hexagonal TaHfN₂ (space group P-6m2), at 4 GPa; PBEsol; density of states within about 0.2 eV of the Fermi energy 0.315 states/eV per atom; average vF 5.034 10⁵ m/s
D023 HfAl3 (space group I4/mmm); r²SCAN; density of states within about 0.2 eV of the Fermi energy 0.263 states/eV per atom
rhombohedral Zr₃CN (space group R-3), +1.6% uniaxial strain along [0001], other dimensions held; PBEsol; density of states within about 0.2 eV of the Fermi energy 0.720 states/eV per atom; elastic strain energy 3.950 meV/atom; uniaxial stress (tension positive) 5.405 GPa
cubic AuCu (space group Pm-3m), on the lattice of CuZn; PBE+D3(BJ)+SOC; density of states within about 0.2 eV of the Fermi energy 0.267 states/eV per atom; average vF 12.57 10⁵ m/s
cubic Mn₄HfSc (space group F-43m); PBEsol; density of states within about 0.2 eV of the Fermi energy 1.216 states/eV per atom; spin polarisation in the vicinity of the Fermi level 41.04 %; maximum local spin moment 0.497 Bohr magnetons
orthorhombic Sn₄Pd (space group Ccce); PBEsol; density of states within about 0.2 eV of the Fermi energy 0.330 states/eV per atom
Mo3Si (space group Pm-3n), on the lattice of Cr3Si; PBEsol; density of states within about 0.2 eV of the Fermi energy 0.392 states/eV per atom
trigonal ScTiBe₂Si₂ (space group P-3m1), at 4 GPa; PBE; density of states within about 0.2 eV of the Fermi energy 0.358 states/eV per atom
orthorhombic Cu₂CoMo (space group Amm2), +3% uniaxial strain along [100]; PBE; density of states within about 0.2 eV of the Fermi energy 0.841 states/eV per atom; spin polarisation in the vicinity of the Fermi level -20.28 %; maximum local spin moment 0.551 Bohr magnetons; elastic strain energy 8.466 meV/atom; uniaxial stress (tension positive) 7.355 GPa
In2CuSn (space group C2/m), at 0.5 GPa; TPSS; density of states within about 0.2 eV of the Fermi energy 0.399 states/eV per atom; average vF 11.00 10⁵ m/s
MoReS2Se2 (space group P-6m2), +1% uniaxial strain along [1-100]; PBE+D3(BJ); density of states within about 0.2 eV of the Fermi energy 0.416 states/eV per atom; elastic strain energy 0.856 meV/atom; uniaxial stress (tension positive) 1.608 GPa
tetragonal Ni₃Co₃Mg₂C₂ (space group P-4m2); PBEsol; density of states within about 0.2 eV of the Fermi energy 0.551 states/eV per atom
gamma-Ni; rSCAN; density of states within about 0.2 eV of the Fermi energy 1.244 states/eV per atom; average vF 3.532 10⁵ m/s; spin polarisation in the vicinity of the Fermi level -77.11 %; maximum local spin moment 0.814 Bohr magnetons [measured: ordered moment 0.62 μB (for Ni, neutron scattering)]
orthorhombic MoTi₃CN₃ (space group Amm2); PBEsol; density of states within about 0.2 eV of the Fermi energy 0.343 states/eV per atom
TiMo3N4 (space group P-6m2), +3% biaxial strain in the (11-20) plane; LAK; density of states within about 0.2 eV of the Fermi energy 0.417 states/eV per atom
hexagonal ordered W₀.₅Mo₀.₅N (space group P6₃/mmc); LAK; density of states within about 0.2 eV of the Fermi energy 0.322 states/eV per atom
NbWSe₄, free-standing 2D crystal; PBEsol; density of states within about 0.2 eV of the Fermi energy 0.530 states/eV per atom
tetragonal Ni₃Co₄Mn (space group P-4m2); PBE; density of states within about 0.2 eV of the Fermi energy 0.920 states/eV per atom; spin polarisation in the vicinity of the Fermi level -29.72 %; maximum local spin moment 3.005 Bohr magnetons
TaTiN2 (space group Imm2), on the lattice of TaVN2; PW91; density of states within about 0.2 eV of the Fermi energy 0.631 states/eV per atom; average vF 2.669 10⁵ m/s
rhombohedral CoMgO₂ (space group R-3m); LDA; density of states within about 0.2 eV of the Fermi energy 0.764 states/eV per atom; average vF 1.094 10⁵ m/s; spin polarisation in the vicinity of the Fermi level -100 %; maximum local spin moment 2.543 Bohr magnetons
PtZn (space group P63/mmc); PBE; density of states within about 0.2 eV of the Fermi energy 0.271 states/eV per atom
tetragonal AuHf₂ (space group I4/mmm), +4.5% biaxial strain in the (001) plane; PBE; density of states within about 0.2 eV of the Fermi energy 0.625 states/eV per atom; average vF 3.462 10⁵ m/s; elastic strain energy 34.86 meV/atom; half-trace of the in-plane stress tensor (compression negative) 5.588 GPa
monoclinic ordered Zr₀.₅Ti₀.₅Se₂ (space group P2/m), -1.5% biaxial strain in the (100) plane; r2SCAN+D3(BJ) (remark: doubtful); density of states within about 0.2 eV of the Fermi energy 0.101 states/eV per atom
hexagonal RuMo (space group P-6m2), +2.4% biaxial strain in the (0001) plane; r2SCAN+SOC; density of states within about 0.2 eV of the Fermi energy 1.029 states/eV per atom; average vF 4.542 10⁵ m/s; elastic strain energy 28.87 meV/atom; half-trace of the in-plane stress tensor (compression negative) 12.42 GPa